{"formula": "zinc-blende mercury selenide", "case": "-2.4% isotropic strain within the (111) plane", "experiment": "unstrained HgSe (F-43m): band gap 0.0 eV (zero-gap material)", "xc": "DFT (PBEsol)", "calculated band gap [eV]": 0.00}
{"formula": "tetragonal zirconium dioxide", "experiment": "volume 11.13 Å³/atom (diffraction)", "xc": "BLYP", "average volume per atom [Å³/atom]": 12.1}
{"formula": "CoCl2", "case": "sheet, +1.5% uniaxial strain along a shortest lattice vector, other dimensions held", "xc": "PW91", "minimum optical phonon frequency ω_min at the Γ point (imaginary modes negative) [1/cm]": 151.7}
{"formula": "HfNb2CN2", "sg": "P3m1", "xc": "DFT (LDA)", "DOS near EF (about ±0.2 eV) [states/eV per atom]": 0.404}
{"formula": "WReS4", "sg": "P-6m2", "xc": "r2SCAN+D3(BJ)", "DOS near EF (about ±0.2 eV) [states/eV per atom]": 0.565}
{"formula": "Mn4Co4CN", "sg": "P4/mmm", "case": "under 1.5 GPa pressure", "xc": "DFT (PBEsol)", "magnetic moment [μB per atom]": 1.37}
{"formula": "LuAlO3", "sg": "R3m", "xc": "PBE0@PBE", "calculated min. direct gap [eV]": 6.203}
{"formula": "HfZr2N3", "sg": "P-3m1", "case": "-2.4% [11-20] uniaxial strain", "xc": "DFT (PBEsol)", "DOS near EF (about ±0.4 eV) [states/eV per atom]": 0.315, "strain energy per atom [meV atom⁻¹]": 7.092, "uniaxial stress σ (positive in tension) [GPa]": -8.500}
{"formula": "HfW2Si6", "sg": "C2/m", "xc": "TPSS", "DOS near EF (about ±0.2 eV) [states/eV per atom]": 0.218}
{"formula": "BN", "sg": "Fmm2", "xc": "vdW-DF-cx", "structural energy difference relative to the P63/mmc form [meV atom⁻¹]": 1.59}
{"formula": "GaAlSb2", "sg": "R3m", "xc": "SevenNet-l3i5 (machine-learned potential)", "average volume per atom [Å³/atom]": 30.0}
{"formula": "pyrite-type platinum diarsenide", "xc": "DFT (PBEsol)", "calculated min. direct gap [eV]": 0.987}
{"formula": "ZrSi3O8", "sg": "C2", "case": "+3% shear strain between [010] and [100]", "xc": "HSE06@PBE", "calculated min. direct gap [eV]": 6.954}
{"formula": "KCu2TaSe4", "sg": "Ama2", "case": "-2% isotropic strain within the (010) plane", "xc": "PET-MAD-S 1.6 (machine-learned potential)", "strain energy per atom [meV atom⁻¹]": 3.279, "mean biaxial stress (tension positive) [GPa]": -1.053}
{"formula": "beta′-MgAg", "case": "under 4 GPa pressure", "experiment": "MgAg (Pm-3m) at ambient pressure: volume 18.00 Å³/atom (diffraction)", "xc": "DFT (PBE)", "average volume per atom [Å³/atom]": 17.6}
{"formula": "SnGe3Br8", "sg": "P-6m2", "case": "-1.5% isotropic strain within the (0001) plane", "xc": "rev-vdW-DF2", "relative change in the (0001) interplanar spacing [%]": 0.331}